r2SCAN run on Sc3Ru2Ni (P4/mmm) finished: volume = 16.1 Å³ per atom
WC run on elemental silver (Ag), [110] axis strained uniaxially by -1% finished: volume = 16.8 Å³ per atom; vs lab value: unstrained Ag (Fm-3m): volume 17.06 Å³/atom (diffraction)
PET-OMat-S (machine-learned potential) run on cadmium metaborate (CdB2O4) (Cccm), [100] axis strained uniaxially by +1.6% finished: volume = 9.9 Å³ per atom
PBEsol run on LaPrPt10 (Immm) finished: volume = 18.1 Å³ per atom
PBEsol run on ZnSnBi2 (I-42d) finished: volume = 34.1 Å³ per atom
MACE-MPA-0 (machine-learned potential) run on Pt4AgCu5 (Pmmm) finished: volume = 14.1 Å³ per atom
EAM (force field) run on Ag8Al (I4/mmm), +1.5% biaxial strain in the (110) plane finished: volume = 17.1 Å³ per atom
PET-OMat-S+D3(BJ) (machine-learned potential) run on RhBiSe (P2_13) finished: volume = 20.9 Å³ per atom